First-principles data

At the HSE06 level, CsKNaAs [P-3m1, no. 164] (remark: without LO-TO splitting) shows a highest-frequency Γ mode without LO–TO splitting of 158 cm-1.
At the SevenNet-l3i5 (machine-learned potential) level, ZnSnCl6 [R-3] (on the lattice of CdSnCl6) (remark: without LO-TO splitting) shows a highest-frequency Γ mode without LO–TO splitting of 272 cm-1.
According to SevenNet-0+D3(BJ) (machine-learned potential), ThTeF$_{2}$ [Pmmn, no. 59] (remark: without LO-TO splitting) has a highest-frequency Γ mode without LO–TO splitting of 363 cm-1.
At the PBEsol level, Mg2NF [I41/amd] (-1% biaxial strain in the (110) plane) (remark: without LO-TO splitting) shows a highest-frequency Γ mode without LO–TO splitting of 579 cm-1.
According to AM05, Zr$_{2}$CuAl [I4/mmm, no. 139] (remark: without LO-TO splitting) has a highest-frequency Γ mode without LO–TO splitting of 347 cm-1.
According to PBEsol, PdNiSi2 [P4/mmm] (remark: doubtful: it relaxed to a cell whose proportions differ from the given one's by over 8%; without LO-TO splitting) has a highest-frequency Γ mode without LO–TO splitting of 357 cm-1.
At the PBEsol level, Mg2Cd3SSe4 [R3m] (+0.75% biaxial strain in the (0001) plane) (remark: without LO-TO splitting) shows a highest-frequency Γ mode without LO–TO splitting of 317 cm-1.
According to r2SCAN, Rb$_{4}$SeTe [R-3m, no. 166] (-1.2% biaxial strain in the (11-20) plane) (remark: without LO-TO splitting) has a highest-frequency Γ mode without LO–TO splitting of 108 cm-1.
According to AM05, CuSi2 [Fm-3m] (remark: without LO-TO splitting) has a highest-frequency Γ mode without LO–TO splitting of 246 cm-1.
According to r2SCAN, Sr$_{2}$Cu$_{2}$CoO$_{2}$S$_{2}$ [I4/mmm, no. 139] (remark: doubtful: the run may have ended in a false, metastable or unconverged electronic or spin state; without LO-TO splitting) has a highest-frequency Γ mode without LO–TO splitting of 561 cm-1.
At the SevenNet-l3i5 (machine-learned potential) level, RhCu$_{2}$Al$_{4}$ [R-3m, no. 166] (remark: without LO-TO splitting) shows a highest-frequency Γ mode without LO–TO splitting of 348 cm-1.
At the r2SCAN level, W2GaC [R3m] (+1.2% biaxial strain in the (0001) plane) (remark: without LO-TO splitting) shows a highest-frequency Γ mode without LO–TO splitting of 653 cm-1.
According to r2SCAN, ordered MgSe0.125S0.125Te0.75 [Pm, no. 6] (-2% axial strain in the [010] direction) (remark: without LO-TO splitting) has a highest-frequency Γ mode without LO–TO splitting of 316 cm-1.
According to r2SCAN, BaCa$_{4}$Cd [P4/mmm, no. 123] (-1.5% biaxial strain in the (001) plane) (remark: without LO-TO splitting) has a highest-frequency Γ mode without LO–TO splitting of 164 cm-1.
At the rVV10 level, mercury(II) oxide (HgO) [P3$_{2}$21, no. 154] (+4.5% biaxial strain in the (11-20) plane, other dimensions held) (remark: without LO-TO splitting) shows a highest-frequency Γ mode without LO–TO splitting of 535 cm-1.
According to r2SCAN, titanium nitride (TiN) [P-6m2, no. 187] (on the lattice of MoN) (remark: without LO-TO splitting) has a highest-frequency Γ mode without LO–TO splitting of 452 cm-1.
At the rev-vdW-DF2 level, Bi2Se2Te [Immm] (remark: without LO-TO splitting) shows a highest-frequency Γ mode without LO–TO splitting of 140 cm-1. In experiments on Bi2Se2Te (alloy, rhombohedral tetradymite, mixed Se/Te outer layers, R-3m), the highest zone-centre phonon is 165 cm⁻¹ (Raman spectroscopy).
At the GFN1-xTB (tight binding) level, InGa2SbN4 [R3m] (remark: without LO-TO splitting) shows a highest-frequency Γ mode without LO–TO splitting of 579 cm-1.
According to PET-OMAD-S+D3(BJ) (machine-learned potential), BiAsSe$_{2}$Te [P2$_{1}$/m, no. 11] (at 3 GPa) (remark: without LO-TO splitting) has a highest-frequency Γ mode without LO–TO splitting of 207 cm-1.
According to r2SCAN, Mg$_{2}$CdHgZn$_{2}$Te$_{6}$ [P2, no. 3] (+2.4% biaxial strain in the (001) plane, other dimensions held) (remark: without LO-TO splitting) has a highest-frequency Γ mode without LO–TO splitting of 246 cm-1.
At the HSE06 level, PbBi$_{2}$TiO$_{6}$ [R3, no. 146] (remark: without LO-TO splitting) shows a highest-frequency Γ mode without LO–TO splitting of 650 cm-1.
According to r2SCAN, Sr3Sc2O5S [P4/mmm] (+0.75% biaxial strain in the (001) plane) (remark: without LO-TO splitting) has a highest-frequency Γ mode without LO–TO splitting of 744 cm-1.
At the HSE06 level, NbPd$_{4}$ [I4/m, no. 87] (-0.5% biaxial strain in the (001) plane) (remark: without LO-TO splitting) shows a highest-frequency Γ mode without LO–TO splitting of 205 cm-1.
At the PBEsol level, TiWVC3 [P3m1] (-1% biaxial strain in the (10-10) plane) (remark: without LO-TO splitting) shows a highest-frequency Γ mode without LO–TO splitting of 700 cm-1.
At the r2SCAN level, SrMoSe4 [I41/a] (remark: without LO-TO splitting) shows a highest-frequency Γ mode without LO–TO splitting of 352 cm-1.
According to PET-OMAD-S (machine-learned potential), GaAl$_{2}$N$_{3}$ [Immm, no. 71] (remark: without LO-TO splitting) has a highest-frequency Γ mode without LO–TO splitting of 640 cm-1.
At the PBEsol level, Cr$_{6}$O [P-31m, no. 162] (remark: without LO-TO splitting) shows a highest-frequency Γ mode without LO–TO splitting of 584 cm-1.
At the PET-OMAD-S (machine-learned potential) level, L1₁-ordered PtCu (remark: without LO-TO splitting) shows a highest-frequency Γ mode without LO–TO splitting of 238 cm-1.
At the rVV10 level, SeTe$_{2}$ [P1, no. 1] (-0.5% biaxial strain in the (001) plane) (remark: without LO-TO splitting) shows a highest-frequency Γ mode without LO–TO splitting of 156 cm-1.
At the PBEsol level, BaNa$_{2}$La [P4/mmm, no. 123] (remark: without LO-TO splitting) shows a highest-frequency Γ mode without LO–TO splitting of 135 cm-1.
According to MACE-MPA-0 (machine-learned potential), La$_{4}$Pd$_{3}$O$_{8}$ [I4/mmm, no. 139] (+1.6% biaxial strain in the (001) plane, other dimensions held) (remark: without LO-TO splitting) has a highest-frequency Γ mode without LO–TO splitting of 493 cm-1.
According to MACE-MPA-0 (machine-learned potential), Ti2NbAl5 [Pmmm] (remark: without LO-TO splitting) has a highest-frequency Γ mode without LO–TO splitting of 335 cm-1.